Computed values

Ti4NiAl5 in P4/mmm by PET-OMat-S (machine-learned potential) -> G_Hill 68.29 GPa, VRH Young's modulus 171.2 GPa, single-crystal elastic constant C11 190.3 GPa, single-crystal elastic constant C12 63.13 GPa, single-crystal elastic constant C13 95.04 GPa, single-crystal elastic constant C33 153.7 GPa
Hf3PbO in Cmcm by SevenNet-0 (machine-learned potential) -> incompressibility 137 GPa
Rb2TaSBr5 in I4mm, fixed Cs2TaSBr5 cell by EV93 (remark: doubtful) -> direction-averaged hole mass mh (harmonic mean) 1.902 m₀
Mg4MnCd3S4Te4 in Cm, +3% uniaxial deformation along [010] by DFT (r2SCAN) -> conduction-band effective mass 0.22 m₀
NaLaTi2O6 (sodium lanthanum titanate) in P4/mmm, under biaxial strain of -1% in the (100) plane by DFT (PBEsol) (remark: doubtful) -> direction-averaged hole mass mh (harmonic mean) 1.211 m₀
Ti2TaNbNi2Ge10 in I4/mmm by hybrid DFT (HSE06) (remark: doubtful: it includes the strain energy of another functional's geometry) -> formation enthalpy -0.04 eV per atom
GaAl2B2P5 in R3m by r2SCAN+D3(BJ) -> direction-averaged hole mass mh (harmonic mean) 0.361 m₀
ZrTi2W in P4/mmm by PET-MAD-S 1.6 (machine-learned potential) -> incompressibility 109 GPa
InCuFe2Te4 in I-42m by DFT (PBEsol) -> average volume per atom 27.2 Å³/atom
MgTaCu4 in F-43m by PET-OMAD-S (machine-learned potential) -> frequency of the lowest Γ-point optical mode (negative values denote imaginary frequencies) 83.40 cm-1
CdSnO2 in Pmm2 by r2SCAN+D3(BJ) -> cell parameter a 3.797 Å, cell length b 11.06 Å, lattice constant c 4.779 Å, ρ_calc 6.531 g/cm³, average nearest-neighbor distance 2.160 Å, minimum distance from O to its nearest neighbors 2.138 Å
InAl3As4 in Pmmm by TASK -> theoretical E_gap 0.00 eV
Pb3Zn4Te7 in Cm by DFT-LDA (remark: doubtful: it includes the strain energy of another functional's geometry) -> formation enthalpy -0.20 eV per atom
TaPd9Ga2 in I4/mmm, I4/mmm atomic arrangement with 56% mixed pairs by hybrid DFT (HSE06) (remark: doubtful: it includes the strain energy of another functional's geometry) -> formation enthalpy -0.67 eV per atom
Cu2CrSe4 in P-42m by hybrid DFT (HSE06) -> theoretical E_gap 0.77 eV
Fe4Al3Ge in P4/mmm by DFT (PBEsol) -> aggregate shear-wave velocity VS 4.098 km s⁻¹, Debye temperature (elastic) 601.2 K
zircon-type ScVO4 in I41/amd, +3% biaxial strain in the (110) plane, other dimensions held by TASK -> theoretical minimum vertical band gap 3.405 eV [measured: unstrained ScVO4 (I41/amd): optical gap = 3.49 eV (77 K, lowest band of the luminescence excitation spectrum)]
Ag4CdHgBr8 in Amm2 by DFT-LDA -> average volume per atom 28.2 Å³/atom
Fe10Ga5Si in Immm by DFT (PBEsol) -> formation enthalpy -0.17 eV per atom
Ti9Al3C2N in P-3m1, under biaxial strain of -1.2% in the (10-10) plane by DFT (PBEsol) -> average volume per atom 13.8 Å³/atom
Al2SbAs in R-3m by DFT-LDA (remark: doubtful: it includes the strain energy of another functional's geometry) -> formation enthalpy -0.05 eV per atom
TiCu5 in F-43m, +1% uniaxial strain along [110] by EAM (force field) -> E_strain 0.541 meV per atom, σ_uniaxial (tensile > 0) 1.249 GPa
Ti2TaVGe2 in Immm by DFT (r2SCAN) -> average volume per atom 15.9 Å³/atom
BaEuAg2Cu2Ge4 in C222, +1% uniaxial strain along [001] by DFT (PBEsol) -> near-Fermi-level density of states (DOS, window half-width ≈ 0.2 eV) 0.726 states/eV per atom, spin polarisation near the Fermi level 53.57 %, largest on-site spin moment 6.743 μB, E_strain 0.457 meV per atom, σ_uniaxial (tensile > 0) 0.753 GPa